{"formula": "thallium gallium ditelluride (TlGaTe2)", "sg": "I4/mcm", "xc": "r2SCAN", "average volume per atom [Å³ per atom]": 32, "lab value": "volume = 30.48 Å³/atom (diffraction)"}